First-principles data

* GaSe [P6̄m2], 2D form, 1 monolayer: LDA (remark: doubtful: it includes the strain energy of another functional's geometry) formation energy -0.52 eV/atom
* In₃Ga₂AlSb₆ [Pm]: LDA formation energy -0.09 eV/atom
* HfSnO₄ [P2₁2₁2]: PBEsol formation energy -2.69 eV/atom
* ordered Hf₀.₅Ti₀.₅O₂ [Pmmm]: PBE (remark: doubtful: it includes the strain energy of another functional's geometry) formation energy -3.16 eV/atom; vs measured: HfTiO4 (orthorhombic alpha-PbO2 type, disordered, Pbcn): formation enthalpy -2034 kJ/mol, or -3.513 eV/atom (powder, 298 K, oxide-melt solution calorimetry with tabulated oxide enthalpies)
* ordered Sn₀.₅Si₀.₅O₂ [P2₁]: PBEsol formation energy -2.11 eV/atom
* ordered PbS₀.₂₅Se₀.₅Te₀.₂₅ [Pmmm]: LDA formation energy -0.48 eV/atom
* rhombohedral alite (Ca₃SiO₅): r²SCAN formation energy -3.25 eV/atom; vs measured: formation enthalpy -700.6 kcal/mol (hatrurite)
* GeSb2Se2Te2 [R3m]: LDA formation energy -0.13 eV/atom
* TaWTe4 [P-6m2]: optB88-vdW formation energy -0.13 eV/atom
* Lu2Zn17 [R-3m]: PBEsol formation energy -0.21 eV/atom
* Ge8Te5Se3, sheet: revPBE (remark: doubtful: it includes the strain energy of another functional's geometry) formation energy -0.11 eV/atom
* ordered WReS₂Te₁.₅Se₀.₅ [Pm]: PBE+D3(BJ) formation energy -0.34 eV/atom